TiMoTe4 (P-6m2), +3% biaxial strain in the (0001) plane
functional: rev-vdW-DF2
ε⊥ (normal to the (0001) plane): -1.773 %

Cs2MnS2 (cesium manganese sulfide) (Ibam), -0.75% strain applied along the [001] axis
functional: PBEsol
largest Cs–ligand distance in the first coordination shell: 3.962 angstrom
strain averaged over the two transverse directions: 0.206 %

InAlPAs (P3m1), +4.5% uniaxial strain along [11-20]
functional: PET-MAD-S 1.6 (machine-learned potential)
remark: without LO-TO splitting
top zone-centre optical mode: 374 cm⁻¹

Sn2GeSi (Pm), -1% uniaxial strain along [001]
functional: PBE
volume per atom: 28.5 Å³ per atom

NaFeO2 (P41212), started as P212121
functional: SCAN
remark: not the ground state
largest atomic spin magnetic moment: 4.084 μB
experiment: NaFeO2 (β, Pna21): ordered moment = 4.2 μB (for Fe, 290 K)

ordered Ga1.5Al0.5O3 (Cm), at 4 GPa
functional: PBE+D3
calculated min. direct gap: 2.791 eV
experiment: Ga1.5Al0.5O3 (alloy, monoclinic beta, C2/m): band gap = 5.15 eV (film, XPS energy loss onset)

fluorite-type MgF2 (Fm-3m)
functional: LDA
remark: without LO-TO splitting
top zone-centre optical mode: 416 cm⁻¹
experiment: MgF2 (P42/mnm): highest zone-centre phonon = 515 cm⁻¹ (polarized Raman scattering at room temperature)

PbMn2SeTe2 (Imm2)
functional: LDA
remark: doubtful: it includes the strain energy of another functional's geometry
formation enthalpy: 0.23 eV atom⁻¹

MgCd2S2Se (P3m1)
functional: vdW-DF-cx
volume per atom: 25.9 Å³ per atom

HfZrTaN3 (P21/m)
functional: PET-OMat-S (machine-learned potential)
lowest zone-centre optic mode frequency (negative when imaginary): 89.76 cm⁻¹

Na2NiO2 (Immm)
functional: r²SCAN
remark: doubtful: it includes the strain energy of another functional's geometry
structural energy difference relative to the Cmc21 form: 6.31 meV atom⁻¹

B2 AlRu (Pm-3m), -1% uniaxial strain along [111]
functional: SevenNet-l3i5 (machine-learned potential)
volume per atom: 13.5 Å³ per atom
experiment: unstrained AlRu (Pm-3m): volume = 13.39 Å³/atom (diffraction)

CeB6 (Pm-3m)
functional: HSE06
largest atomic spin magnetic moment: 0.917 μB
experiment: ordered moment = 0.7 μB (CaB6 type, for Ce, 1.3 K)

wurtzite Si0.5Ge0.5 (P6_3mc)
functional: HSE06@PBE
calculated band gap Eg: 0.94 eV
experiment: Si0.5Ge0.5 (alloy, amorphous): optical gap = 1.43 eV (film, hydrogenated a-Si,Ge:H, about 50 at.% Ge, magnetron sputtered, Tauc plot)

ordered ZnSe0.5Te0.5 (P3m1), biaxial ε∥ = -1%, (11-20) plane
functional: PBEsol
lowest zone-centre optic mode frequency (negative when imaginary): 41.87 cm⁻¹

anatase hafnium(IV) oxide, biaxial ε∥ = -0.5%, (001) plane
functional: PBEsol
ε⊥ (normal to the (001) plane): 0.647 %